| Crystal | Space group | Case | Theory | Remark | Result | experimental value |
|---|---|---|---|---|---|---|
| ruthenium ditelluride | Pa-3 | - | r2SCAN | - | incompressibility 121 GPa | - |
| NaAcSbH | P-6m2 | under uniaxial strain of -1% in the [0001] direction | WC | - | calculated min. direct gap 0.552 eV | - |
| MgZn3Te4 | R3m | - | r2SCAN | without LO-TO splitting | highest Γ-point phonon frequency 283 1/cm | - |
| BaRaSe2 | P4/mmm | periodic 1/1 multilayer | PBEsol+SOC | - | formation energy from the elements -1.98 eV per atom | - |
| mercury telluride | F-43m | under uniaxial strain of -1% in the [111] direction | SG4 | - | total energy per atom referenced to zero strain 0.521 meV per atom; stress along the uniaxial loading direction (positive for tension) -0.496 GPa | - |
| Cd6SeTe5 | P3m1 | - | LDA | - | calculated min. direct gap 0.348 eV | - |
| Li6PO5I | F-43m | cell parameters taken from Li6PO5Br | HLE16 | - | calculated electronic band gap 6.85 eV | - |
| CaInI3 | Cmcm | - | r2SCAN | - | calculated density 4.421 g/cm^3; mean nearest-neighbor separation 3.184 Å; unit-cell parameter a 4.561 Å; cell length b 15.11 Å; lattice constant c 11.68 Å; avg. 1NN shell distance (I site) 3.199 Å | - |
| scandium monogermanide | Cmcm | - | r2SCAN | - | room-temperature resistivity 22.1 μΩ-cm | - |
| La4SnGe3 | Cm | (010)-plane biaxial strain: -3% | r2SCAN | - | D(E) averaged from about 0.2 eV below to about 0.2 eV above EF 0.893 states/eV per atom; total energy per atom referenced to zero strain 23.48 meV per atom; mean in-plane stress σ∥ (positive = tensile) -4.315 GPa | - |
| La6N2O2SeS3 | Cm | - | PBEsol | - | conduction-band effective mass 0.98 m0 | - |
| RbK2P | Fm-3m | - | HSE06 | - | calculated electronic band gap 1.63 eV | - |
| hexagonal molybdenum phosphide | - | (11-20)-plane biaxial strain: -2% | r2SCAN+rVV10 | - | D(E) averaged from about 0.2 eV below to about 0.2 eV above EF 0.380 states/eV per atom; mean carrier speed at the Fermi energy 6.315 10⁵ m/s; ħω_p (directional average) 5.598 eV; (ρλ)_avg over directions 11.05 10⁻¹⁶ Ω m²; total energy per atom referenced to zero strain 17.81 meV per atom; mean in-plane stress σ∥ (positive = tensile) -10.12 GPa | - |
| SiGe | Pmma | - | PET-OMAD-S (machine-learned potential) | without LO-TO splitting | highest Γ-point phonon frequency 477 1/cm | Si0.5Ge0.5 (diamond-type random alloy, Fd-3m): highest zone-centre phonon = 490 cm⁻¹ (film, 300 K, Raman scattering) |
| inverse Heusler Fe2NiSi | - | - | PBEsol+SOC | - | D(E) averaged from about 0.2 eV below to about 0.2 eV above EF 0.977 states/eV per atom; highest spin moment of any atom 2.539 Bohr magnetons; highest atom-resolved orbital moment mL in absolute value 0.051 Bohr magnetons | - |
| FrAu2CuSe2 | C2/m | +1% uniaxial strain along [010] | r2SCAN | - | unit-cell parameter a 9.157 Å; cell length b 6.623 Å; lattice constant c 6.462 Å; calculated density 7.154 g/cm^3; mean nearest-neighbor separation 2.584 Å; minimum distance from Fr to its nearest neighbors 3.719 Å | - |
| WTiSi | Pmmn | cell parameters taken from WMoSi | mBEEF | - | calculated electronic band gap 0.00 eV | - |
| Mn4Ni4BiSb3 | P-43m | - | r2SCAN | doubtful | spin polarisation of the electronic states near the Fermi level 53.30 % | - |
| KCuSe | P6_3/mmc | - | HSE06 | - | atomic volume 24.8 A^3/atom | volume = 24.06 Å³/atom (diffraction) |
| LaHgAsO | P4/nmm | - | PBEsol | doubtful: the cell is unstable against strain in DFT | C11 156.2 GPa; C12 46.70 GPa; C13 46.88 GPa; C33 78.08 GPa; C44 -6.51 GPa | - |
| YTaN2 | P63/mmc | - | optB88-vdW | - | D(E) averaged from about 0.2 eV below to about 0.2 eV above EF 0.037 states/eV per atom | - |
| ScMgPt2Al | I-4m2 | - | r2SCAN | - | calculated density 9.045 g/cm^3; mean nearest-neighbor separation 2.662 Å; unit-cell parameter a 3.838 Å; lattice constant c 12.12 Å; average of the 16 shortest interatomic distances from the Sc site 3.302 Å | - |
| cubic BaF2 | Fm-3m | started as C2/m | r2SCAN | - | energy relative to the fluorite phase 0.000 meV per atom | - |
| Y2CBr2 | R-3m | - | DD-RSH-CAM | - | calculated electronic band gap 1.88 eV | - |